Computed values

[PBEsol] GeSe, 2D slab: ionisation energy = 4.27 eV
[PBE] CoPtSi4 in R-3m, on the lattice of CoNiSi4: average DOS within approximately ±0.4 eV of the Fermi level = 0.174 states/eV per atom
[LDA (VWN)] HfTiGe2 in Cmmm: average DOS within approximately ±0.2 eV of the Fermi level = 0.483 states/eV per atom, Fermi velocity averaged over the Fermi surface = 3.768 10⁵ m/s
[r2SCAN+D3(BJ)] CuGaO8W2 in P2, -1.2% uniaxial strain along [001]: atomic volume = 10.6 Å^3/atom
[PBEsol] MgZnSeTe in Pmm2, +0.5% biaxial strain in the (001) plane (remark: without LO-TO splitting): maximum zone-center phonon frequency (no LO-TO splitting) = 282 1/cm
[PBE+D3(BJ)] MoReS3Se in P3m1, +3.6% biaxial strain in the (0001) plane, other dimensions held: net magnetic moment μ = 0.05 μ_B/atom
[PBE] antifluorite Na2S in Fm-3m, -0.8% biaxial strain in the (001) plane: strain energy = 0.714 meV per atom, average of the two in-plane principal stresses (tension taken as positive) = -0.495 GPa
[MS2] GaS in R3m: computed minimum direct band gap = 2.100 eV; vs observed: GaS (phase not stated): smallest direct gap 3.05 eV (single crystal, 77 K)
[r2SCAN+D3(BJ)] 3C-SiC in F-43m: atomic volume = 10.2 Å^3/atom; vs observed: volume 10.35 Å³/atom (diffraction)
[PET-MAD-S 1.6 (machine-learned potential)] GeSi2O6 in C222, -1.6% biaxial strain in the (001) plane: atomic volume = 14.3 Å^3/atom
[PBEsol] perovskite RbMnF3 in Pm-3m, -4.5% biaxial strain in the (001) plane: atomic volume = 14.3 Å^3/atom
[PBE] Cr2MgO4 in Cmc2_1, -1% uniaxial strain along [001]: net magnetic moment μ = 0.00 μ_B/atom